First-principles data

MACE-MPA-0 (machine-learned potential) predicts that CuNi2O3 in #63 (remark: doubtful: it relaxed to a cell whose proportions differ from the given one's by over 8%) has an average volume per atom of 9.5 Å^3/atom.
GFN1-xTB (tight binding) gives ordered Si0.5Ge0.5 in #1 (P = 10 GPa) (remark: without LO-TO splitting) an ω_max(Γ) of 460 cm⁻¹. As measured, Si0.5Ge0.5 (diamond-type random alloy, Fd-3m) has a highest zone-centre phonon of 490 cm⁻¹ (film, 300 K, Raman scattering).
LDA predicts that wurtzite CdS in P63mc (+3% biaxial strain in the (0001) plane) (remark: without LO-TO splitting) has an ω_max(Γ) of 305 cm⁻¹. In experiments on CdS (F-43m), the highest zone-centre phonon is 246 cm⁻¹ (film, 4.1 nm, 100 K, in situ resonant Raman).
PBE+D3(BJ) gives BiSbSe2Te in #160 a theoretical smallest valence-to-conduction band gap at the same k-point of 0.358 eV. As measured, BiSbSe2Te (alloy, R-3m) has a band gap of 0.26 eV (5 K, onset of infrared transmittance).
optB88-vdW predicts that Cd4SSe2Te in Pmm2 (+2% uniaxial strain along [010]) has a theoretical smallest valence-to-conduction band gap at the same k-point of 0.375 eV.
AM05 predicts that C2HfSiV2 in #156 has an electronic density of states near the Fermi level (within about 0.2 eV) of 0.613 states/eV per atom.
PBE gives CoGeMoSi in #25 (in the MoRuSiGe lattice) a net spin moment of 0.06 μB per atom.
PBEsol gives tetragonal PbTiO3 in P4mm (-0.5% uniaxial strain along [001]) an average lateral strain of 0.120 %.
LDA gives Al5GaP6 in #156 an average volume per atom of 20.0 Å^3/atom.
HSE06 gives MoO2 in #136 (in the PbO2 lattice) a max. atomic spin moment ms of 2.017 Bohr magnetons.
PET-OMat-S (machine-learned potential) predicts that CaN8Si6 in #44 has an average volume per atom of 12.0 Å^3/atom.
rev-vdW-DF2 predicts that GeSc4Te7 in #164 has a unit cell dimension a of 4.133 Å, a unit-cell edge length c of 23.77 Å, a volumetric mass density of 5.410 g/cm3 and a mean nearest-neighbour distance of 2.886 Å.